First-principles data

We ran PBE on a thin (100)-oriented layer of InSb (≈8 Å thick, Sb → P substitution at the outermost Sb sites) and found that its density of states within about 0.2 eV of the Fermi level is 0.639 states/eV per atom.

When a sheet of 2H-TaS2 in P63/mmc (5 layers) is calculated with r²SCAN, the work function is 6.09 eV. Experiment gives TaS2 (P63/mmc) a work function of 5.6 eV.

When tin on the indium site in As3GaIn2 in I-4m2 (25% Sn doping) is calculated with PBEsol, the calculated gap between filled and empty levels is 0.000 eV.

We ran PBEsol on a (10-10) film of PtSn (about 7 Å thick) and found that its lattice constant a is 4.124 Å, its lattice constant b is 5.441 Å, its mean distance to the nearest neighbour is 2.676 Å and its height between the outermost atoms is 5.529 Å.